germanium monophosphide, 2D form | PBEsol | conduction band minimum below the vacuum level: 4.0 eV
cubic strontium difluoride, +2.4% biaxial strain in the (110) plane, other dimensions held | AM05 | calculated E_g^dir: 6.779 eV
rhombohedral ordered ZnS0.6Te0.4 in R3m | PET-MAD-S 1.6 (machine-learned potential) | E_form: -0.8 eV/atom
hexagonal WSSe in P-6m2, -1% biaxial strain in the (0001) plane | PBE+D3(BJ) | length of lattice vector a: 3.183 angstrom | lattice parameter c: 12.51 angstrom | density: 8.921 g/cm^3 | avg. NN distance r_NN: 2.467 angstrom | shortest S–neighbor distance in the first coordination shell: 2.414 angstrom | first-shell S bond distance (max.): 2.414 angstrom
rhombohedral strontium disilicide in R-3m | r2SCAN | volume per atom: 25 Å³/atom [observed: SrSi2 (P4332): volume 23.04 Å³/atom (diffraction)]
orthorhombic CrNbWN3 in Imm2 | LDA | DOS near E_F (about ±0.2 eV): 0.463 states/eV per atom | spin polarization near the Fermi level: 27.44 % | maximum site-projected spin moment: 2.371 Bohr magnetons
V2O5 in Cmmm | PBE+U (remark: doubtful: the gap is so narrow that the bands may be crossed or inverted) | calculated band-gap energy: 0.1 eV [observed: V2O5 (orthorhombic Pmmn): optical gap 2.11 eV (powder, 300 K, UV-vis diffuse reflectance)]
MgPb2SSe2 in P-3m1 | PET-OMat-S (machine-learned potential) | C44: 35.74 GPa | Poisson's ratio from the Hill-averaged bulk and shear moduli: 0.284 | longitudinal sound speed in the polycrystalline material: 3.582 km s⁻¹ | aggregate shear-wave velocity V_S: 1.968 km s⁻¹ | Debye temperature Θ_D from the average sound velocity: 220.7 K